Simulation summary

tetragonal Al2AsSb (P-4m2, tetragonal), keeping the Ga2AsSb lattice by PBE => computed electronic band gap 0.74 eV
cubic BaZrO3 (Pm-3m), at 1.5 GPa by PBE => computed minimum direct band gap 3.388 eV; vs experiment: BaZrO3 (cubic perovskite, Pm-3m) at ambient pressure: smallest direct gap 4.86 eV (UV-visible transmittance)